[HSE06] BaCu₂P₄ (010) surface (Fddd), 12.6 Å thin film: density of states within about 0.2 eV of the Fermi level = 0.045 states/eV per atom
[PBEsol] Sr2CoPdN (P4/mmm), Hf substituting for Sr, 1 in 12: density of states within about 0.4 eV of the Fermi level = 0.487 states/eV per atom
[PET-OMat-S (machine-learned potential)] CoCu (R3̄m): formation energy = 0.06 eV/atom
[PBEsol+D3(BJ)] Ga5Al2Sb7 (R3m), neutral Ga vacancy (site 4 of 5), 42-atom cell: largest spin moment on one atom = 0.204 μB
[vdW-DF-cx] Hf2Ru (P4/mmm) (remark: doubtful: it includes the strain energy of another functional's geometry): formation energy = -0.50 eV/atom
[r2SCAN] Zn₂GeSiN₄ (I4̄2m), neutral missing Si atom, periodic cell with 40 atoms: net spin moment of the cell = 4 μB, largest spin moment on one atom = 0.634 μB
[PET-MAD-S 1.6 (machine-learned potential)] Ca₂Cu₃ (112̄0) surface (P3̄m1), 8.2 Å thin film: surface energy = 0.93 J/m2
[HSE06] Rb₂TiBr₂Cl₄ (I4/mmm): calculated band gap = 3.12 eV
[HSE06] Sc₃Au₂Cu (101) surface (P4/mmm), 12.6 Å thin film: calculated band gap = 0.00 eV
[HSE06+D3(BJ)] PbCdBr2I2 (C2/m), sheet, 4 layers: ionization potential = 6.97 eV
[SCAN+rVV10] SiC₂N₄ (Pn3̄m): volume = 20.8 Å³/atom
[HSE06] CuMn₂Sn₂ (Pmma): formation energy = 0.03 eV/atom
[r2SCAN] SrLaAuSTe₂ (010) surface (Cmcm), 14.4 Å thin film: ionization potential = 3.83 eV
[r2SCAN] Hf₂Pt₉Sb (P4/mmm): density of states within about 0.4 eV of the Fermi level = 0.370 states/eV per atom
[PBEsol] Ba5SnS6 (C2/m): formation energy = -1.86 eV/atom
[BEEF-vdW] V₂NbMoTe₈ (Pmm2): density of states within about 0.4 eV of the Fermi level = 0.556 states/eV per atom, spin polarisation near the Fermi level = -5.48 %, largest spin moment on one atom = 1.010 μB
[SCAN+rVV10] MnRu₂Al₅ (I4/mmm) (remark: doubtful: it includes the strain energy of another functional's geometry): formation energy = -0.65 eV/atom
[PBEsol] Cu₆TaVTe₈ (P4̄m2): elastic constant C13 = 20.84 GPa, elastic constant C33 = 65.99 GPa, elastic constant C44 = 22.21 GPa, Poisson's ratio (Hill average) = 0.242
[HSE06] Ca2MnI6 (R-3), sheet, 1 layer: electron affinity = 2.77 eV
[HISS] InNiO₃ (112̄0) surface (R3c), 10.4 Å thin film: ionization potential = 7.63 eV
[r2SCAN+D3(BJ)] epsilon-indium monoselenide, substitutional Co on the In site (site 2 of 2), 1 out of 16: net spin moment of the cell = 2 μB, largest spin moment on one atom = 2.158 μB
[r2SCAN] Ag5Al, (11-20) film, about 9 Å thick ({110} on the underlying cubic axes), with Cd for the outermost Ag: density of states within about 0.2 eV of the Fermi level = 0.307 states/eV per atom
[r2SCAN] wolframite-type NiMoO4 (P2/c): largest spin moment on one atom = 1.638 μB [expt.: NiMoO4 (C2/m): ordered moment 1.62 μB (for Ni, 1.5 K, neutron powder diffraction)]
[PBEsol+D3] Mg₃Zn₃S₅Se (Cm), neutral missing S atom (site 2 of 3), 36-atom supercell, elemental reference states (remark: doubtful: it includes the strain energy of another functional's geometry): formation energy = 4.38 eV